[PBEsol] PtV2Ge4 in No. 166 (remark: doubtful: it relaxed to a cell whose proportions differ from the given one's by over 8%): net moment = 0.04 μB per atom
[r2SCAN] Ta2Nb2VC5 in R3m: volume = 10.8 Å³ per atom
[PBEsol] ordered Sc0.2Al0.8N in No. 71, -1.2% (001) biaxial strain: theoretical smallest direct gap = 1.835 eV [measured: Sc0.2Al0.8N (alloy, P63mc): band gap = 5.0 eV (film, absorption edge from spectroscopic ellipsometry)]
[PBEsol] W6Cu7 in No. 166, +2% strain applied along the [1-100] axis: volume = 13.1 Å³ per atom
[r2SCAN] Ba2Ca2PBiS in No. 107: energy of formation = -1.49 eV per atom
[HSE06] MoMnGaC in No. 164 (remark: doubtful): energy of formation = -0.03 eV per atom
[rMS-RPBEl] VNO2F6 in No. 65, at 0.5 gigapascals: theoretical band gap = 3.60 eV
[M06-HF] ordered AuAl0.5Ga0.5S0.5Se1.5 in No. 1, lattice parameters set to Ag2AlGaSSe3 values: theoretical band gap = 7.20 eV
[rMS-RPBEl] As2SSe2 in No. 12, at 0.5 gigapascals: reflectance at 589 nm = 47.68 %, refractive index at 589 nm = 4.691, extinction coefficient at 589 nm = 1.865, refractive index at 193 nm = 1.170, extinction coefficient at 193 nm = 2.093 [measured: As2SSe2 (amorphous) at ambient pressure: refractive index = 2.7 (at 1550 nm)]
[LDA] Cs3Cu2I in P4/mmm, on the lattice of Cs3Au2I (remark: doubtful: this method may have relaxed the cell to another structure than the given one): bulk modulus = 17 GPa
[HSE12s] InSb in No. 63 (remark: doubtful: it includes the strain energy of another functional's geometry): energy relative to the C2/m structure = -156.8 meV/atom
[HSE06] ordered Ti0.75Hf0.25C in No. 65, -1% (001) biaxial strain: theoretical band gap = 0.00 eV
[LDA] ZrSi2 in No. 63: volume = 16.1 Å³ per atom [measured: volume = 16.71 Å³/atom (diffraction)]
[HSE03] CdO in Fm-3m, +0.75% uniaxial strain along [001]: theoretical band gap = 0.62 eV [measured: unstrained CdO (Fm-3m): optical gap = 2.1 eV (mostly optical data, may exceed electronic gap)]
[OFR2] antiperovskite Ca3SnO, -0.75% (110) biaxial strain: energy relative to the unstrained cell = 1.595 meV/atom, mean in-plane stress, positive in tension = -1.154 GPa
[PBEsol] PtNi4Zn in Cmmm, spins alternating (001) planes: energy relative to the ferromagnetic start = 14.09 meV per Ni atom
[PBEsol] TaAg6Al5 in No. 65: density = 8.117 g/cm³, mean distance to the nearest neighbour = 2.679 Å, lattice constant a = 4.249 Å, lattice constant b = 13.31 Å, lattice constant c = 6.968 Å, mean distance from the Ag site to its 14 nearest neighbours = 2.980 Å
[LDA] Mg3MnO4 in No. 47, +1.6% biaxial strain in (010), no Poisson relaxation: theoretical band gap = 1.30 eV
[r2SCAN+D3(BJ)] C6H4BrNO2 in P1, at 2 GPa: theoretical smallest direct gap = 3.340 eV
[PBEsol] Cd4Bi2O in No. 139, lattice parameters set to Ca4Bi2O values: density of states within about 0.2 eV of the Fermi level = 0.426 states/eV per atom
[HSE06] MnN2Se2 in No. 164, +3% biaxial strain in (0001), no Poisson relaxation: largest spin moment on one atom = 3.768 μB
[HSE06] lonsdaleite Si, applied [0001]–[1-100] shear of +1.5%: theoretical smallest direct gap = 1.672 eV, hole mass (harmonic mean over directions) = 0.259 m_e, energy relative to the unstrained cell = 0.763 meV/atom, shear stress = 0.810 GPa [measured: unstrained Si (Fd-3m): smallest direct gap = 3.37 eV (298 K), hole mass = 0.49 m_e (300 K)]
[r2SCAN] MgTiPd4 in No. 65, lattice parameters set to MgTiAu4 values: density of states within about 0.2 eV of the Fermi level = 0.669 states/eV per atom
[PBEsol] MgYAg2 in No. 123: density of states within about 0.2 eV of the Fermi level = 0.600 states/eV per atom, mean Fermi velocity = 5.532 10⁵ m/s, shear modulus (Hill average) = 24.80 GPa, Young's modulus (Hill average) = 66.51 GPa, elastic constant C11 = 80.93 GPa, elastic constant C12 = 59.18 GPa
[r2SCAN] B11 TiCu, applied [110]–[001] shear of +0.75%: density of states within about 0.2 eV of the Fermi level = 0.582 states/eV per atom, mean Fermi velocity = 3.871 10⁵ m/s, energy relative to the unstrained cell = 0.209 meV/atom, shear stress = 0.650 GPa
[PET-OMAD-S+D3(BJ) (machine-learned potential)] La2GeBr2 in No. 164 (remark: doubtful: it relaxed to a cell whose proportions differ from the given one's by over 8%): elastic constant C44 = 28.21 GPa, Poisson's ratio (Hill average) = 0.317
[optB88-vdW] LaFe2Ga in No. 194, spin polarization neglected: theoretical band gap = 0.00 eV
[PBEsol] Ba2HfS4 in No. 55: bulk modulus = 51 GPa
[r2SCAN+rVV10] MoTlOCl4 in C2: net moment = 0.14 μB per atom
[r2SCAN] Sc2SiS in R-3m: energy of formation = -1.43 eV per atom
[r2SCAN] Au4SnGeSb2 in Imma, Imma order with 62% unlike pairs (remark: doubtful): energy relative to the P2/m order = 0.502 meV/atom
[PBEsol+DMFT] CuZn2P2O8 in P-1, -2.4% biaxial strain in the (100) plane: theoretical band gap = 3.88 eV